Calculated properties

In the lab, BiNbO4 (P-1) shows an optical gap of 3.36 eV (at an unstated temperature, by diffuse reflectance, on a polycrystal). At the r2SCAN+D3(BJ)-ATM level, beta-bismuth niobate shows a computed largest gap near E$_F$ of 3.004 eV and a computed gap between the highest occupied and lowest unoccupied levels of 3.004 eV. As measured, BaZrO3 (Pm-3m) has a band gap of 5.3 eV (cubic perovskite). According to DD-RSH-CAM, cubic BZO has a computed largest gap near E$_F$ of 5.950 eV and a computed gap between the highest occupied and lowest unoccupied levels of 5.950 eV. According to HSE06 hybrid DFT, a neutral vacant oxygen site (next to 4 Mg and 2 Zn) in Mg$_3$ZnO$_4$ (magnesium zinc oxide) (space group C2/c, No. 15) (32-atom host supercell) has a computed largest gap near E$_F$ of 3.357 eV and a computed gap between the highest occupied and lowest unoccupied levels of 3.357 eV. According to RS-DDH, a neutral vacant cesium site in CsCrSe$_2$ (cesium chromium selenide) (space group R-3m, No. 166) (52-atom host supercell) has a computed largest gap near E$_F$ of 1.321 eV, a total magnetic moment per cell of 38 Bohr magnetons and a maximum local spin moment of 3.245 Bohr magnetons. According to DD-r2SCANH, CdCsN$_3$O$_6$ (space group R3, No. 146) has a computed largest gap near E$_F$ of 6.515 eV and a computed gap between the highest occupied and lowest unoccupied levels of 6.515 eV. According to r2SCAN meta-GGA, a sulfur dopant on a nitrogen site in SrHN (space group Cmcm, No. 63) (1 of 16 replaced) has a computed largest gap near E$_F$ of 1.096 eV and a computed gap between the highest occupied and lowest unoccupied levels of 1.096 eV. At the M05 level, GaAl5N4P2 (space group P3m1) shows a computed largest gap near E$_F$ of 1.053 eV and a computed gap between the highest occupied and lowest unoccupied levels of 1.053 eV. According to DD-RSH-CAM, a carbon dopant on an oxygen site (next to 3 Al) in magnesium aluminum oxide (MgAl$_2$O$_4$) (space group Cmcm, No. 63) (dopant: C, 2.5%) has a computed largest gap near E$_F$ of 4.582 eV, a computed gap between the highest occupied and lowest unoccupied levels of 4.582 eV, a total magnetic moment per cell of 2 Bohr magnetons and a maximum local spin moment of 1.101 Bohr magnetons.